DFT results

Calculations on Heusler Pd2HfAl (space group Fm-3m) with revTPSS yield a V/N of 16.1 A^3/atom.
Calculations on CdCl2-type NiI₂ (space group R-3m, No. 166) with r2SCAN0 yield a V/N of 31.9 A^3/atom.
With BEEF-vdW, we obtain for Ba₃Tb₂P₄S₁₆ (space group Pbcn, No. 60) an a of 19.521 Å, a lattice parameter b of 10.466 Å and a lattice constant c of 12.860 Å. Experiment gives it a = 19.113, b = 10.261, c = 12.616 Å (293 K, diffraction, on the paper's own axes).
With r2SCANh, we obtain for orthorhombic LaGaO3 (space group Pnma) an elastic stiffness coefficient c33 of 346 GPa, an elastic stiffness coefficient c44 of 109 GPa and an elastic stiffness coefficient c66 of 98.5 GPa.